First-principles data

PBEsol gives gahnite (ZnAl₂O₄) ((110) in-plane biaxial strain of -3%) a static dielectric constant of 8.5. As measured, unstrained ZnAl2O4 (Fd-3m) has a static permittivity of 8.5 (microwave dielectric measurement). r2SCAN gives SrMgAsO₄F (space group No. 15) a static dielectric constant of 9.3. PBEsol predicts that Au₃TaSe₄ (space group No. 215) (remark: doubtful) has a static dielectric constant of 9.3. PBEsol predicts that ordered Hf₀.₅Zr₀.₅GeO₄ (space group No. 119) (under biaxial strain of +3% in the (100) plane, other dimensions fixed) has a static dielectric constant of 18.2. r2SCAN+D4 gives BeCdSe₂ (space group No. 115) (in the unit cell of BeZnSe₂) a static dielectric constant of 8.5. r2SCAN predicts that Na₂BeGeSeS₃ (space group No. 1) has a static dielectric constant of 8.8. r2SCAN predicts that B3 BeTe (under +2.25% shear between [110] and [001]) has a static dielectric constant of 8.2. r2SCAN predicts that RbHg₂InSe₄ (space group No. 23) (in the unit cell of CsHg₂InSe₄) has a static dielectric constant of 8.2.